Simulation summary

1. orthorhombic gadolinium nickelate: r2SCAN+U formation energy from the elements -2.45 eV per atom
2. cubic Nb3Al3C (space group Fd-3m): r2SCAN meta-GGA formation energy from the elements -0.51 eV per atom
3. zircon-type LuPO4 (space group I41/amd): r2SCAN meta-GGA formation energy from the elements -3.26 eV per atom [observed: formation enthalpy = -1956 kJ/mol (powder, 298.15 K, oxide-melt solution calorimetry)]
4. tetragonal YRu4Sn6 (space group I-42m): r2SCAN meta-GGA formation energy from the elements -0.33 eV per atom
5. monoclinic Mg3Rh2Hg (space group C2/m): r2SCAN meta-GGA formation energy from the elements -0.41 eV per atom
6. monoclinic Bi5AlGeO12 (space group C2): r2SCAN meta-GGA formation energy from the elements -1.55 eV per atom
7. triclinic tungsten(VI) nitride chloride (space group P-1): r2SCAN+D4 formation energy from the elements -0.97 eV per atom
8. tetragonal Ti3Ge2 (space group P4/mbm): r2SCAN meta-GGA formation energy from the elements -0.70 eV per atom